First-principles data

crystal; space group; case; method; remark; result; observed
trigonal AuCuSn2; P-3m1; -; RPBE; -; cell volume per atom 22.3 A^3/atom; -
hexagonal NbP; P63/mmc; started as wurtzite; LDA; -; cell volume per atom 18.8 A^3/atom; -
B2 LuAu; Pm-3m; +2% biaxial strain in the (001) plane; r2SCAN; -; cell volume per atom 21.9 A^3/atom; unstrained LuAu (Pm-3m): volume 21.35 Å³/atom (diffraction)
MgZn2O3; P3m1; P3m1 order with 33% unlike pairs; revPBE; doubtful: it includes the strain energy of another functional's geometry; total-energy difference E − E(ordered P63mc) -0.212 meV/atom; -
C15 ZrMo2; Fd-3m; -; r2SCAN; -; average DOS within approximately ±0.2 eV of the Fermi level 0.518 states/eV per atom; -
orthorhombic Cd5Ga3; Pmmm; +1% biaxial strain in the (010) plane; PET-MAD-S 1.6 (machine-learned potential); -; cell volume per atom 20.6 A^3/atom; -
monoclinic EuNi2Au4; C2/c; -; PBE+U; -; "lattice parameter along the a axis 7.814 Å; lattice parameter b 7.740 Å; c-axis lattice parameter 8.603 Å; conventional-cell β 103.3 degrees"; -
tetragonal GaBP2; P-4m2; at 20 GPa; PBEsol; -; cell volume per atom 13.6 A^3/atom; -
monoclinic ordered In0.8Ga0.2P0.8As0.2; Cm; +2% biaxial strain in the (001) plane; PBEsol; -; "maximum first-shell bond length around arsenic 2.642 Å; out-of-plane strain normal to (001) -2.014 %"; -
orthorhombic FeCoPdAu; Pmmm; -; SevenNet-0 (machine-learned potential); -; "G_VRH 43.83 GPa; polycrystalline Young's modulus (Hill) 120.5 GPa; Poisson's ratio (Hill) 0.374; longitudinal wave velocity of the polycrystalline aggregate 4.231 km/s; transverse acoustic velocity vT in polycrystalline form 1.896 km/s; θD from the mean sound velocity 262.7 K"; -
orthorhombic YScIn2N4; Cmmm; -; PBEsol; -; average DOS within approximately ±0.4 eV of the Fermi level 0.020 states/eV per atom; -
monoclinic ordered BiSbSe1.5Te1.5; Pm; -1% biaxial strain in the (001) plane; PBE+D3(BJ); doubtful: the gap is so narrow that the bands may be crossed or inverted; calculated minimum direct band gap 0.180 eV; -
trigonal PbSiCO; P3m1; -; rev-vdW-DF2; -; calculated band-gap energy 0.00 eV; -
Pt3Fe5; P4mm; at 12 GPa; r2SCAN; -; "average DOS within approximately ±0.2 eV of the Fermi level 0.474 states/eV per atom; spin polarisation near the Fermi level -40.89 %; maximum local spin moment 3.186 μ_B"; -
trigonal V2Si3C5; P3m1; -; revTPSS; doubtful: it includes the strain energy of another functional's geometry; formation energy -0.04 eV atom⁻¹; -
monoclinic ordered ScTa0.5Nb0.5O4; P2; -1.2% uniaxial strain along [100]; PBEsol; -; "maximum first-shell bond length around tantalum 2.126 Å; mean lateral strain ε_lat 0.503 %"; -
trigonal Sn3N4; P31c; +1.2% uniaxial strain along [1-100]; PBEsol; -; mean lateral strain ε_lat -0.395 %; -
cubic SrCl2; -; +2% biaxial strain in the (001) plane; PBEsol; -; "crystallographic density Dx 3.105 g/cm³; average nearest-neighbor distance 3.020 Å; minimum first-shell distance around Sr 3.020 Å; maximum first-shell bond length around strontium 3.020 Å; out-of-plane strain normal to (001) -1.045 %"; unstrained SrCl2 (Fm-3m): density 3.05 g/cm³ (given as specific gravity)
trigonal Pb2SbBr; P3m1; +1.5% biaxial strain in the (0001) plane; r2SCAN; -; "E_strained − E_unstrained 1.789 meV/atom; mean biaxial stress (tension positive) 0.500 GPa"; -
tetragonal ordered Hf0.5Zr0.5O2; P-4m2; -0.8% uniaxial strain along [110]; PBE; -; cell volume per atom 11.3 A^3/atom; -
tetragonal Bi2TiAlO6; I4/m; at 12 GPa; LDA; -; cell volume per atom 10.5 A^3/atom; -
cubic BiO2; Fm-3m; -; SCAN; -; "DOS at the Fermi level 0.697 states/eV per atom; mean magnitude of the group velocity on the Fermi surface 2.820 10⁵ m/s"; -
AuCoSe2; Amm2; -; PBEsol; -; cell volume per atom 21.0 A^3/atom; -
luzonite-type In0.25Ga0.75P; P-43m; -; PBE; -; formation energy -0.36 eV atom⁻¹; -
trigonal Ag2ZnSiSe4; P-3m1; -; PBEsol+D3(BJ); doubtful: it includes the strain energy of another functional's geometry; formation energy -0.03 eV atom⁻¹; -
tetragonal AgGaTe2; I-42d; -; HSE06@PBE; -; calculated band-gap energy 1.08 eV; band gap 1.15 eV
tetragonal HfAgGa2; P4/mmm; +3% biaxial strain in the (001) plane, other dimensions held; r2SCAN; -; calculated band-gap energy 0.00 eV; -
trigonal Zn6SSe2Te3; P3m1; -; PBE0; -; calculated band-gap energy 2.16 eV; -
tetragonal Na2Zn2SiSe; P4mm; +1.5% biaxial strain in the (001) plane; PBEsol; -; cell volume per atom 20.8 A^3/atom; -
rhombohedral ordered Mg0.5Cd0.5SnO3; R3; -; MS2; -; electron effective mass 0.22 m0; -
tetragonal Ho2CoGa10; I4/mmm; -; PBE; -; "lattice parameter along the a axis 4.217 Å; c-axis lattice parameter 27.53 Å"; -
monoclinic ordered Ge0.25Si0.75O2; C2/m; +1.5% biaxial strain in the (100) plane; rigid-ion Morse (force field); -; "E_strained − E_unstrained 6.962 meV/atom; mean biaxial stress (tension positive) 8.529 GPa"; -